DFT results

crystal, theory, mean atomic volume [A^3/atom], observed
rock salt europium monoxide, PBE, 16.2, volume 17.01 Å³/atom (diffraction)